DFT results

PBEsol+SOC predicts that MnB [#63] has a magnetization M of 0.9 μB per atom. Experiment gives it a saturation moment per atom of 0.77 μB (10 K, vibrating-sample magnetometry).

MS1 predicts that Ba2CrNbO6 [#225] (remark: not the ground state) has a magnetization M of 0.3 μB per atom.

rSCAN predicts that MoCl3 [#167] has a magnetization M of 0.0 μB per atom.

DFT (LDA) predicts that NiPt [#166] has a magnetization M of 0.5 μB per atom. Experiment gives Ni0.5Pt0.5 (alloy, Fm-3m) a saturation moment per atom of 0.22 μB (average moment per atom).

DFT-r2SCAN gives FeCo5 [P-62m] a magnetization M of 1.9 μB per atom.

DFT (LDA) gives Ag3CoAl4 [#123] a magnetization M of 0.0 μB per atom.

MS1 predicts that MnFe2Pd3 [#123] (fixed MnFe2Co3 cell) has a magnetization M of 1.8 μB per atom.

LDA (VWN) gives Y2TiIn2 [#71] a magnetization M of 0.3 μB per atom.

PBEsol+SOC predicts that DyMn2O6 [P-31m] has a magnetization M of 0.0 μB per atom.

MVS gives Ti3IrCo2 [#123] a magnetization M of 0.4 μB per atom.

DFT (LDA) gives YTiBr6 [#146] a magnetization M of 0.1 μB per atom.

PBEsol+SOC gives Hf2Mn3Ir [#166] (remark: not the ground state) a magnetization M of 0.9 μB per atom.